Calculated properties

AgAlO₂ (I4̄2d)
functional: LDA
mean atomic volume: 12.1 Å³/atom
measured: AgAlO2 (P63/mmc): volume 11.09 Å³/atom (diffraction)

MgCd₂Se₃ (C2)
functional: r2SCAN
mean atomic volume: 24.8 Å³/atom

InGaAl₂NP₃ (Cm)
functional: MACE-MPA-0 (machine-learned potential)
mean atomic volume: 19.5 Å³/atom

ordered In₀.₅GaAl₀.₅Se₃ (C2/c)
functional: PET-OMat-S+D3(BJ) (machine-learned potential)
remark: doubtful: a label or description may not fit the structure that was computed
mean atomic volume: 23.7 Å³/atom

Cs₄CrS₄ (I4̄2m)
functional: HSE06
mean atomic volume: 37.5 Å³/atom

HfZrTiNi (I4/mmm)
functional: PET-OMat-S (machine-learned potential)
mean atomic volume: 18.0 Å³/atom

Cu₃Sn (P6₃/mmc)
functional: PET-MAD-S 1.6 (machine-learned potential)
mean atomic volume: 14.1 Å³/atom
measured: Cu3Sn (Cmcm): volume 14.28 Å³/atom (293 K, diffraction)

La₄FeCuCo₂Ge₈ (Cm)
functional: HSE06
mean atomic volume: 19.3 Å³/atom

rock-salt SnTe (Fm-3m)
functional: HISS
mean atomic volume: 31.9 Å³/atom
measured: volume 31.45 Å³/atom (diffraction)

Ge (C2/m)
functional: PBEsol
mean atomic volume: 19.0 Å³/atom
measured: Ge (Fd-3m): volume 22.63 Å³/atom (diffraction)

Hf2ZrTiPt4S16 (C2/m)
functional: HSE06+D3
mean atomic volume: 20.5 Å³/atom

B8 AlP
functional: PBEsol
mean atomic volume: 15.9 Å³/atom

TiAuAl (P63/mmc)
functional: PBEsol
mean atomic volume: 15.9 Å³/atom

ordered Zn₀.₅Hg₀.₅S₀.₅Se₀.₅ (Cc)
functional: MACE-MPA-0 (machine-learned potential)
mean atomic volume: 25.1 Å³/atom

Ti₂VSi₂Ge (Cmmm)
functional: PBEsol
mean atomic volume: 14.0 Å³/atom

InBi (P4/nmm)
functional: LDA
mean atomic volume: 29.1 Å³/atom
measured: volume 29.88 Å³/atom (diffraction)

Zr₄N₄AtI₃ (Fmm2)
functional: PET-MAD-S 1.6+D3(BJ) (machine-learned potential)
mean atomic volume: 24.4 Å³/atom

ordered LuCuCoAs₀.₅P₁.₅ (C2)
functional: PBEsol
mean atomic volume: 14.0 Å³/atom

MgH₂OCl₂ (Pnma)
functional: PBEsol
mean atomic volume: 15.0 Å³/atom

cryolite-type Na₃ScF₆
functional: HSE06
mean atomic volume: 13.3 Å³/atom
measured: volume 13.20 Å³/atom (diffraction)

ordered InP₀.₅Sb₀.₅ (C2)
functional: HSE06
mean atomic volume: 30.0 Å³/atom

MnPtFe₁₀ (P1)
functional: HSE12s
remark: doubtful: this method may have relaxed the cell to another structure than the given one
mean atomic volume: 14.3 Å³/atom

Au₆Ag₅Cu (Immm)
functional: PET-OMAD-S (machine-learned potential)
mean atomic volume: 16.3 Å³/atom

ordered Rb₀.₅K₀.₅SbS₂ (C2)
functional: MACE-MPA-0 (machine-learned potential)
mean atomic volume: 33.2 Å³/atom

WC-type MoP
functional: r2SCAN
mean atomic volume: 14.4 Å³/atom
measured: volume 14.35 Å³/atom (diffraction)

Sr3Sn2GeF18 (Immm)
functional: r2SCAN
mean atomic volume: 20.3 Å³/atom

CrB-type TiB
functional: PET-MAD-S 1.6 (machine-learned potential)
mean atomic volume: 10.6 Å³/atom
measured: TiB (Pnma): volume 10.67 Å³/atom (diffraction)

Mn₂Pd₃Ag₅Au (Cm)
functional: r2SCAN
mean atomic volume: 16.2 Å³/atom

Ca₂Ru₂BC (P4mm)
functional: HSE06
mean atomic volume: 20.4 Å³/atom

Ba₈Ca (I4/mmm)
functional: PBEsol
mean atomic volume: 56.5 Å³/atom

Ba3SrCa2 (P4/mmm)
functional: PBEsol
mean atomic volume: 51.4 Å³/atom

La₂PtN₂ (Fmmm)
functional: r2SCAN
mean atomic volume: 17.8 Å³/atom